Computed values

[r²SCAN] ZrMo3N4 (P-3m1), at 3 GPa: mean atomic volume = 10.4 Å^3/atom
[PW91] β-HgS: mean atomic volume = 27.1 Å^3/atom; vs experimental value: volume = 25.05 Å³/atom (diffraction)
[MEAM (force field)] orthorhombic MnFe2Ni3 (Pmmm, No. 47): mean atomic volume = 11.6 Å^3/atom
[rev-vdW-DF2] trigonal CrSeTe (P3m1, No. 156): mean atomic volume = 22.6 Å^3/atom
[LDA] trigonal Ge2Ga2Te5 (P-3m1, No. 164): mean atomic volume = 25.8 Å^3/atom
[GFN1-xTB (tight binding)] trigonal ordered MoS1.5Se0.5 (P3m1, No. 156), uniaxial strain ε = +2.4% along [11-20] (remark: doubtful: it relaxed to a cell whose proportions differ from the given one's by over 8%): mean atomic volume = 18.7 Å^3/atom
[r²SCAN] tetragonal HfVN2 (P4/mmm, No. 123) (remark: doubtful): mean atomic volume = 10.6 Å^3/atom
[PBE+D3(BJ)] Sb4S3Se3 (Pm), +1.2% biaxial strain in the (001) plane: mean atomic volume = 25.2 Å^3/atom
[SevenNet-0 (machine-learned potential)] EuNb2O6 (P4/mmm), +2% uniaxial strain along [001]: mean atomic volume = 14.4 Å^3/atom
[LDA] rhombohedral ZrSi4C3Ge2 (R3m, No. 160), 3 GPa: mean atomic volume = 13.4 Å^3/atom
[rev-vdW-DF2] monoclinic IrPt3Ge2Si2 (Pm, No. 6), +3% (001) biaxial strain: mean atomic volume = 16.4 Å^3/atom
[r2SCAN+rVV10] cubic PdFe (Pm-3m, No. 221) (remark: not the ground state): mean atomic volume = 13.9 Å^3/atom
[PET-OMat-S (machine-learned potential)] NaLiMg2Pd2H6 (P-3m1): mean atomic volume = 12.1 Å^3/atom
[GGA-PBEsol] orthorhombic AlNbO2Se2 (Cmmm, No. 65): mean atomic volume = 15.2 Å^3/atom
[r2SCAN+rVV10] hexagonal TaSe2 (P63/mmc, No. 194), +1.5% (0001) biaxial strain: mean atomic volume = 23.0 Å^3/atom; vs experimental value: unstrained TaSe2 (P63/mmc): volume = 21.58 Å³/atom (diffraction)
[GGA-PBEsol] bcc Fe (Im-3m): mean atomic volume = 10.8 Å^3/atom; vs experimental value: volume = 11.78 Å³/atom (diffraction)
[GGA-PBE] cubic In4Sb3N (P-43m, No. 215): mean atomic volume = 30.0 Å^3/atom
[PET-OMAD-S (machine-learned potential)] δ-MoN (P63mc, No. 186), uniaxial strain ε = +1.2% along [0001]: mean atomic volume = 9.9 Å^3/atom; vs experimental value: unstrained MoN (P63mc): volume = 10.01 Å³/atom (diffraction)
[r2SCAN+rVV10] rhombohedral ScCl3 (R-3, No. 148), +1.5% (0001) biaxial strain: mean atomic volume = 26.2 Å^3/atom; vs experimental value: unstrained ScCl3 (R-3): volume = 26.11 Å³/atom (293 K, diffraction)
[GGA-PBEsol] cubic NiAs2 (Fm-3m, No. 225), uniaxial strain ε = +1.5% along [110]: mean atomic volume = 16.2 Å^3/atom; vs experimental value: unstrained NiAs2 (Pnnm): volume = 16.29 Å³/atom (diffraction)
[r2SCAN+D3(BJ)] wurtzite ZnSe (P63mc, No. 186): mean atomic volume = 22.3 Å^3/atom; vs experimental value: volume = 22.39 Å³/atom (diffraction)
[vdW-DF-cx] rhombohedral Ca2N (R-3m, No. 166): mean atomic volume = 23.0 Å^3/atom; vs experimental value: volume = 24.02 Å³/atom (298 K, diffraction)
[PBE+D3] fluorite-type SiO2: mean atomic volume = 8.0 Å^3/atom; vs experimental value: SiO2 (P3221): volume = 12.56 Å³/atom (diffraction)
[PET-MAD-S 1.6 (machine-learned potential)] orthorhombic TiNiSi4 (Amm2, No. 38), 4 GPa: mean atomic volume = 12.6 Å^3/atom